Computed values

rhombohedral Sn2S3Te [#166]
functional: SCAN
remark: doubtful: it includes the strain energy of another functional's geometry
energy of formation: -0.32 eV per atom

rhombohedral BiSb3Se6 [#160]
functional: SCAN
remark: doubtful: it includes the strain energy of another functional's geometry
energy of formation: -0.25 eV per atom

monoclinic InAlO3 [#8]
functional: GGA-PBEsol
energy of formation: -2.25 eV per atom

ferroelectric LiNbO3 [#161]
functional: GGA-PBEsol
remark: doubtful: it includes the strain energy of another functional's geometry
energy of formation: -2.70 eV per atom
experimental value: formation enthalpy -1342 kJ/mol, or -2.782 eV/atom (rhombohedral, powder, 298 K, oxide melt solution calorimetry with thermochemical cycle)

rhombohedral Sb2S3 [#166], atomically thin sheet, 1 layer
functional: PBE+D3(BJ)
energy of formation: -0.29 eV per atom

rhombohedral Y3GaO6 [#146]
functional: r²SCAN
remark: doubtful: it includes the strain energy of another functional's geometry
energy of formation: -3.38 eV per atom

rhombohedral In2Al3P2As3 [#160]
functional: SevenNet-l3i5 (machine-learned potential)
energy of formation: -0.40 eV per atom

FeBi2Se4 [R-3m], sheet, 1 layer
functional: rev-vdW-DF2
energy of formation: -0.18 eV per atom